{"compound": "Nb2Mn4Ga3C3", "space_group": "C2/c", "method": "r2SCAN meta-GGA", "density of electronic states at ε_F [per eV per atom]": 0.35}
{"compound": "cobalt metastannate", "space_group": "R-3, rhombohedral", "method": "HSE06 hybrid DFT", "maximum absolute local magnetic moment on Co (atomic-sphere integration) [Bohr magnetons]": 2.62}
{"compound": "Pb2TeI2", "space_group": "P-3m1", "method": "r2SCAN+rVV10", "average electron effective mass [mₑ]": 0.30}
{"compound": "Rb2BaAs2O6", "space_group": "C2/m, monoclinic", "method": "r2SCAN meta-GGA", "density of states effective mass for electrons [mₑ]": 1.3, "effective density of states in the conduction band at 300 K [cm⁻³]": 3.8e+19, "energy offset of the second conduction band from the first [eV]": 1.03, "m_h* [mₑ]": 1.7, "DOS effective mass m*_DOS (holes) [mₑ]": 3.7, "effective density of states in the valence band at 300 K [cm⁻³]": 1.8e+20}
{"compound": "YCuGa2", "space_group": "Cmcm, orthorhombic", "method": "r2SCAN meta-GGA", "density of electronic states at ε_F [per eV per atom]": 0.38}
{"compound": "CuGaF6", "space_group": "R-3, rhombohedral", "method": "r2SCAN meta-GGA", "total magnetic moment per atom [Bohr magnetons per atom]": 0.0}
{"compound": "CuCrSbO6", "space_group": "P42nm, tetragonal", "method": "r2SCAN+U", "density of states effective mass for electrons [mₑ]": 2.4, "effective density of states in the conduction band at 300 K [cm⁻³]": 9.4e+19, "energy of the next same-spin conduction band above the lowest conduction band [eV]": 0.06, "E_CBM(opposite spin) − E_CBM [eV]": 2.09, "m_h* [mₑ]": 5.0, "DOS effective mass m*_DOS (holes) [mₑ]": 7.1}
{"compound": "ScTiAu6", "space_group": "Pmm2, orthorhombic", "method": "r2SCAN meta-GGA", "total magnetic moment per atom [Bohr magnetons per atom]": 0.1}
{"compound": "Zr2Pd2InSb", "space_group": "I-42d, tetragonal", "method": "r2SCAN meta-GGA", "m_e* (∥ ab) [mₑ]": 0.64, "m_e*[001] [mₑ]": 0.59}
{"compound": "ZnInGaS4", "space_group": "I-4, tetragonal", "method": "r2SCAN meta-GGA", "electric field gradient (EFG) V_zz at zinc nuclei [×10²¹ V/m²]": -0.049, "(V_xx − V_yy)/V_zz at the Zn site": 0.00, "Zn NQCC (absolute value) [MHz]": 0.145, "highest Zn NQR frequency [MHz]": 0.043, "electric field gradient (EFG) V_zz at indium nuclei [×10²¹ V/m²]": 1.58, "(V_xx − V_yy)/V_zz at the In site": 0.00}
{"compound": "V3PdN", "space_group": "Pm-3m, cubic", "method": "r2SCAN meta-GGA", "volume [Å3/atom]": 12}
{"compound": "Bi3CoO7", "space_group": "Ama2, orthorhombic", "method": "r2SCAN+U shifted to the HSE06 gap", "long-wavelength refractive index": 2.73, "high-frequency dielectric constant": 7.43, "refractive index at a wavelength of 589 nm": 2.47, "birefringence in the long-wavelength limit": 0.177, "birefringence Δn at 589 nm": 0.680, "optical absorption edge at 1 μm⁻¹ (direct transitions only) [eV]": 1.41}
{"compound": "NaSn(HPO4)F", "space_group": "Pnma, orthorhombic", "method": "r2SCAN+rVV10 shifted to the HSE06 gap", "optical absorption edge at 1 μm⁻¹ (direct transitions only) [eV]": 5.21, "computed E_onset − E_g [eV]": 0.68, "optical absorption edge at 10 μm⁻¹ (direct transitions only) [eV]": 5.36, "α_direct at λ = 589 nm [per μm]": 0.00, "ideal solar conversion efficiency of a 0.5 micron thick PV cell without phonon-assisted absorption [%]": 0.0}
{"compound": "MgTi2O5", "space_group": "Cmc21", "method": "r2SCAN meta-GGA", "shear modulus of elasticity [GPa]": 76.2, "Young's modulus E [GPa]": 200, "Poisson's coefficient ν": 0.31, "ρ [g/cm^3]": 3.66, "bulk modulus −V(∂P/∂V) [GPa]": 174, "A_U": 0.51, "lab value": "MgTi2O5 (Cmcm): Young's modulus = 241 GPa (polycrystal), density = 3.58 g/cm³; MgTi2O5 (alloy, Cmcm): bulk modulus = 158 GPa (high-pressure single-crystal X-ray diffraction)"}
{"compound": "In2Ga4Sn3", "space_group": "C2/m, monoclinic", "method": "r2SCAN meta-GGA", "unscreened free-carrier plasma energy ħω_p [eV]": 7.71, "smallest eigenvalue of the unscreened plasma frequency tensor [eV]": 6.75, "energy of the lowest-lying plasmon [eV]": 12.92, "−Re(ε)/Im(ε) at a wavelength of 633 nm": 1.6, "fraction of incident sunlight absorbed by an opaque specimen [%]": 13, "daylight transmission at 10 nm thickness [%]": 12}
{"compound": "CaLa2ZnN", "space_group": "P4/mmm, tetragonal", "method": "r2SCAN+rVV10", "shortest Ca–N bond length [Å]": 2.41, "shortest La–N bond length [Å]": 2.54, "shortest La–Zn bond length [Å]": 3.50}
{"compound": "C15H14N2O", "space_group": "P-1", "method": "r2SCAN+rVV10", "n(N 2p) per atom summed over filled states": 3.9, "centroid of the occupied N 2p PDOS (E_VBM = 0) [eV]": -4.86}
{"compound": "C18H13N5", "space_group": "P-1, triclinic", "method": "r2SCAN + spin-orbit coupling", "valence-band spin-splitting energy [meV]": 0.00, "spin-splitting coefficient α_VB [eV Å]": 0.00, "spin splitting of the conduction band [meV]": 0.00, "SOC-induced spin-splitting parameter α (conduction band) [eV Å]": 0.00}
{"compound": "BaPdAl9", "space_group": "P63/mmc, hexagonal", "method": "r2SCAN meta-GGA", "shear modulus of elasticity [GPa]": 38.5, "Young's modulus E [GPa]": 98.7, "Poisson's coefficient ν": 0.28, "ρ [g/cm^3]": 3.83, "bulk modulus −V(∂P/∂V) [GPa]": 72.8, "A_U": 0.43}
{"compound": "Na4ScPa3Te8", "space_group": "R-3m", "method": "r2SCAN+rVV10", "n(Sc 3d) per atom summed over filled states": 1.7, "centroid of the occupied Sc 3d PDOS (E_VBM = 0) [eV]": -2.97, "n(Pa 6d) per atom summed over filled states": 2.7, "n(Pa 5f) per atom summed over filled states": 1.9, "centroid of the occupied Pa 5f PDOS (E_VBM = 0) [eV]": -0.76, "n(Te 5s) per atom summed over filled states": 1.7}
{"compound": "PbBiSbO6", "space_group": "P-31c, trigonal", "method": "r2SCAN + spin-orbit coupling", "valence-band spin-splitting energy [meV]": 0.00, "spin-splitting coefficient α_VB [eV Å]": 0.00, "spin splitting of the conduction band [meV]": 0.00, "SOC-induced spin-splitting parameter α (conduction band) [eV Å]": 0.00}
{"compound": "ThPt", "space_group": "Cmcm", "method": "r2SCAN meta-GGA", "absorption cross section per unit volume of a small sphere in water from 400 to 700 nm [μm²/μm³]": 20, "absorption cross section per unit volume of a small sphere in water from 700 to 1350 nm [μm²/μm³]": 5.9}
{"compound": "La3Zn2In", "space_group": "P4/mmm, tetragonal", "method": "r2SCAN meta-GGA", "net magnetization [T]": 0.017, "spin polarization at E_F [%]": 3}
{"compound": "Rb2Ge4O7", "space_group": "P-3m1, trigonal", "method": "r2SCAN meta-GGA", "electric field gradient (EFG) V_zz at rubidium nuclei [×10²¹ V/m²]": 1.75, "(V_xx − V_yy)/V_zz at the Rb site": 0.00, "Rb NQCC (absolute value) [MHz]": 5.64, "highest Rb NQR frequency [MHz]": 2.82}